Formula & Symmetry & Case & Functional & Remark & Result & experimental value \\
\hline
InGa2AlSb4 & P-4m2 & - & HSE06 hybrid DFT & - & calculated max. energy gap near E$_F$ 0.777 eV; calculated energy gap between occupied and unoccupied states 0.777 eV & - \\
trirutile Ta$_2$MgO$_6$ & - & iron replacing magnesium, 1/4 substitution & HSE06 hybrid DFT & doubtful & calculated max. energy gap near E$_F$ 2.516 eV & undoped Ta2MgO6 (P42/mnm): band gap 4.28 eV (absorption edge in optical transmission) \\
GaIn$_5$P$_3$As$_3$ & Pm & neutral gallium antisite on the indium site (site 5 of 5), 24-site supercell & DD-r2SCANH & - & calculated max. energy gap near E$_F$ 0.723 eV; calculated energy gap between occupied and unoccupied states 0.723 eV & - \\
In7P4As3 & Cm & Hg substituting for In (site 3 of 7), 14.3% Hg & r2SCAN meta-GGA & - & calculated max. energy gap near E$_F$ 0.310 eV; calculated energy gap between occupied and unoccupied states 0.000 eV & - \\
BiSeI & P21/m & - & HSE06+D3(BJ) & - & calculated max. energy gap near E$_F$ 1.887 eV; calculated energy gap between occupied and unoccupied states 1.887 eV & BiSeI (Pnma): optical gap 1.28 eV (optical absorption) \\
YHOS & P2$_1$/m & - & M06-SX & - & calculated max. energy gap near E$_F$ 3.889 eV; calculated energy gap between occupied and unoccupied states 3.889 eV & - \\
Zn$_2$STe & R3m & neutral tellurium vacancy (site 2 of 2), 32-site supercell & DSH & - & calculated max. energy gap near E$_F$ 1.429 eV; calculated energy gap between occupied and unoccupied states 1.429 eV & undoped ZnS0.5Te0.5 (alloy): band gap 2.36 eV \\
demicheleite-(Cl) (BiSCl) & - & - & GW (G0W0 from HSE06) & - & calculated max. energy gap near E$_F$ 2.919 eV; calculated energy gap between occupied and unoccupied states 2.919 eV & band gap 1.89 eV (experimental value quoted from Springer Materials) \\
Al$_3$Ga$_4$N$_7$ & R3m & - & HSE06 hybrid DFT & - & calculated max. energy gap near E$_F$ 3.582 eV; calculated energy gap between occupied and unoccupied states 3.582 eV & - \\
In$_4$Ba$_5$S$_7$Te$_4$ & Imm2 & strontium replacing barium (site 1 of 3), 10% Sr-doped & HSE06 hybrid DFT & - & calculated max. energy gap near E$_F$ 2.100 eV; calculated energy gap between occupied and unoccupied states 2.100 eV & undoped In4Ba5S7Te4 (Imm2): band gap 2.13 eV (optical absorption edge) \\
CoPbO6At & P312, trigonal & neutral F interstitial, 27-atom supercell & M06-SX & doubtful: the moment doesn't fit the electron count, so bands are partly filled on this k-mesh & calculated max. energy gap near E$_F$ 1.596 eV; calculated energy gap between occupied and unoccupied states 0.000 eV; cell spin magnetic moment 0.750 Bohr magnetons; largest atomic spin magnetic moment 0.071 Bohr magnetons & - \\
Zn6S2Se3Te & Cm & Sb substituting for Se (site 2 of 3), 1 in 9 & HSE06 hybrid DFT & - & calculated max. energy gap near E$_F$ 1.766 eV; calculated energy gap between occupied and unoccupied states 0.000 eV & - \\
Sr4Te3 & R-3m & - & HSE06 hybrid DFT & - & calculated max. energy gap near E$_F$ 0.858 eV & - \\
VHfF$_6$ & Fm-3m & chlorine replacing fluorine, 4.17% Cl-doped & DFT (PBEsol) & doubtful: the result may have an error that comes from the set-up or the analysis & calculated max. energy gap near E$_F$ 0.971 eV & - \\
NiTeO$_2$ & P1 & gold replacing nickel (4-fold site), 1/8 substitution & HSE06 hybrid DFT & - & calculated max. energy gap near E$_F$ 0.959 eV; calculated energy gap between occupied and unoccupied states 0.677 eV; cell spin magnetic moment 1 Bohr magnetons; largest atomic spin magnetic moment 1.631 Bohr magnetons & - \\
Zn$_5$Hg$_2$MgS$_8$ & P3m1 & neutral sulfur vacancy (site 8 of 8), 48-site supercell & r2SCANh & - & calculated max. energy gap near E$_F$ 1.788 eV; calculated energy gap between occupied and unoccupied states 1.788 eV & - \\
Be2Cd2Zn3S7 & Cm & - & HSE06 hybrid DFT & - & calculated max. energy gap near E$_F$ 3.221 eV; calculated energy gap between occupied and unoccupied states 3.221 eV & - \\
TiZrThO$_6$ & Cm & neutral thorium vacancy, 36-site supercell & OFR2 & doubtful & calculated max. energy gap near E$_F$ 1.944 eV & - \\
Al$_4$GaInSb$_6$ & Pm & - & GW (G0W0 from r2SCAN) & - & calculated max. energy gap near E$_F$ 1.386 eV; calculated energy gap between occupied and unoccupied states 1.386 eV & - \\
In$_2$NiGeO$_6$ & R3 & - & HSE06 hybrid DFT & - & calculated max. energy gap near E$_F$ 3.212 eV; calculated energy gap between occupied and unoccupied states 3.212 eV; largest atomic spin magnetic moment 1.746 Bohr magnetons & - \\
LaZrNO2 & Pnma & neutral O interstitial, 40-atom cell & r2SCAN meta-GGA & - & calculated max. energy gap near E$_F$ 2.153 eV; calculated energy gap between occupied and unoccupied states 2.153 eV & undoped LaZrNO2 (Pnma): band gap 2.8 eV \\
Cd5HgSe4Te2 & Cm & neutral Te interstitial, 36-atom cell & r2SCAN meta-GGA & - & calculated max. energy gap near E$_F$ 0.537 eV; calculated energy gap between occupied and unoccupied states 0.537 eV & - \\
Ag2ZnGeTe4 & I-4 & - & HSE06 hybrid DFT & doubtful & calculated max. energy gap near E$_F$ 0.868 eV & - \\
HfSnO4 & Cmmm & neutral H interstitial, 48-atom cell & HSE06 hybrid DFT & - & calculated max. energy gap near E$_F$ 4.029 eV; calculated energy gap between occupied and unoccupied states 0.000 eV & - \\